First-principles data

DFT-PBEsol gives Hf3N2O3 (Cmcm) (remark: without LO-TO splitting) a highest zone-center phonon of 721 cm⁻¹.

DFT (r2SCAN) predicts that Lu2ScInO (P4/mmm) (on the lattice of Y2ScInO) (remark: without LO-TO splitting) has a highest zone-center phonon of 394 cm⁻¹.

PET-MAD-S 1.6 (machine-learned potential) predicts that Sn3Si2C3 (Fmm2) (on the lattice of Ge3Si2C3) (remark: without LO-TO splitting) has a highest zone-center phonon of 927 cm⁻¹.

HSE06+D3(BJ) predicts that downeyite (SeO2) (remark: without LO-TO splitting) has a highest zone-center phonon of 973 cm⁻¹.

GAM predicts that LiInTe2 (P-3m1) (remark: without LO-TO splitting) has a highest zone-center phonon of 206 cm⁻¹.

PBEsol+D4 predicts that wurtzite GaN (P63mc) (+4.5% shear strain between [1-100] and [11-20]) (remark: without LO-TO splitting) has a highest zone-center phonon of 693 cm⁻¹. Experiment gives unstrained GaN (P63mc) a highest zone-centre phonon of 692 cm⁻¹ (300 K, inelastic x-ray scattering).

Stillinger-Weber (force field) predicts that Hg5S2Se3 (I-4m2) (remark: without LO-TO splitting) has a highest zone-center phonon of 337 cm⁻¹.

PET-OMat-S (machine-learned potential) gives TaTiSi (Fmmm) (remark: without LO-TO splitting) a highest zone-center phonon of 430 cm⁻¹.

CHGNet 0.3.0 (machine-learned potential) gives CoPdAgIn (Pmmm) (remark: doubtful: it relaxed to a cell whose proportions differ from the given one's by over 8%; without LO-TO splitting) a highest zone-center phonon of 203 cm⁻¹.

DFT-PBEsol predicts that Fr2NaBiH2F4 (I4/mmm) (remark: without LO-TO splitting) has a highest zone-center phonon of 1177 cm⁻¹.

MACE-MPA-0 (machine-learned potential) gives RuPdZn2 (Fm-3m) (remark: without LO-TO splitting) a highest zone-center phonon of 181 cm⁻¹.

hybrid DFT (HSE06) predicts that AcCuTeO6 (P312) (+3.6% shear strain between [11-20] and [0001]) (remark: without LO-TO splitting) has a highest zone-center phonon of 735 cm⁻¹.

DFT (r2SCAN) predicts that V5Ni (P2/m) (+1% biaxial strain in the (001) plane) (remark: without LO-TO splitting) has a highest zone-center phonon of 302 cm⁻¹.

HISS predicts that Ba4GeP (P4/mmm) (+3.6% shear strain between [110] and [001]) (remark: without LO-TO splitting) has a highest zone-center phonon of 192 cm⁻¹.

DFT-PBEsol gives CdO (Fm-3m) (-0.75% biaxial strain in the (110) plane) (remark: without LO-TO splitting) a highest zone-center phonon of 274 cm⁻¹. Experiment gives unstrained CdO (rocksalt, Fm-3m) a highest zone-centre phonon of 262 cm⁻¹ (infrared measurements).

DFT-PBEsol predicts that PtTe5 (P2/m) (+1.12% shear strain between [010] and [100]) (remark: without LO-TO splitting) has a highest zone-center phonon of 165 cm⁻¹.

AM05 predicts that HfS (I41md) (remark: without LO-TO splitting) has a highest zone-center phonon of 364 cm⁻¹.

PET-OMat-S (machine-learned potential) gives Sr3Ca3Pt3Ag2Au (C2) (+1.2% biaxial strain in the (100) plane) (remark: without LO-TO splitting) a highest zone-center phonon of 173 cm⁻¹.

DFT-PBEsol gives Rb2KTlBr4 (P2/m) (on the lattice of Rb2KTlI4) (remark: without LO-TO splitting) a highest zone-center phonon of 88 cm⁻¹.

PET-OMAD-S (machine-learned potential) predicts that Al3P2As (C2/m) (remark: without LO-TO splitting) has a highest zone-center phonon of 443 cm⁻¹.

DFT-PBEsol gives Ti2VPd (P4_2/mmc) (remark: without LO-TO splitting) a highest zone-center phonon of 331 cm⁻¹.

DFT-PBEsol gives Ta3NbW2 (P4/mmm) (remark: without LO-TO splitting) a highest zone-center phonon of 211 cm⁻¹.

DFT (LDA) gives Ti2Ni (I4/mmm) (+1.2% biaxial strain in the (001) plane) (remark: without LO-TO splitting) a highest zone-center phonon of 331 cm⁻¹.

HSE03 gives NbMo3 (Immm) (remark: without LO-TO splitting) a highest zone-center phonon of 274 cm⁻¹.

CHGNet 0.3.0 (machine-learned potential) gives SnS (I4_1md) (remark: without LO-TO splitting) a highest zone-center phonon of 156 cm⁻¹.

SevenNet-0 (machine-learned potential) predicts that Ce6IrO12 (R-3) (remark: without LO-TO splitting) has a highest zone-center phonon of 465 cm⁻¹.

PET-OMat-S (machine-learned potential) predicts that SnPb6Si (P3m1) (remark: without LO-TO splitting) has a highest zone-center phonon of 266 cm⁻¹.

optB86b-vdW gives ZrRu3C (Pm-3m) (remark: without LO-TO splitting) a highest zone-center phonon of 535 cm⁻¹.

PET-OMat-S (machine-learned potential) predicts that TaNbC2 (I4_1/amd) (remark: without LO-TO splitting) has a highest zone-center phonon of 595 cm⁻¹.

DFT (r2SCAN) gives Sr5SSe4 (I4/mmm) (at 3 GPa) (remark: without LO-TO splitting) a highest zone-center phonon of 249 cm⁻¹.

DFT-PBEsol gives Na2PbBr4 (Cmmm) (remark: without LO-TO splitting) a highest zone-center phonon of 172 cm⁻¹.

DFT (r2SCAN) predicts that Sr4ZrPb3O12 (P-1) (-1.6% biaxial strain in the (010) plane) (remark: without LO-TO splitting) has a highest zone-center phonon of 704 cm⁻¹.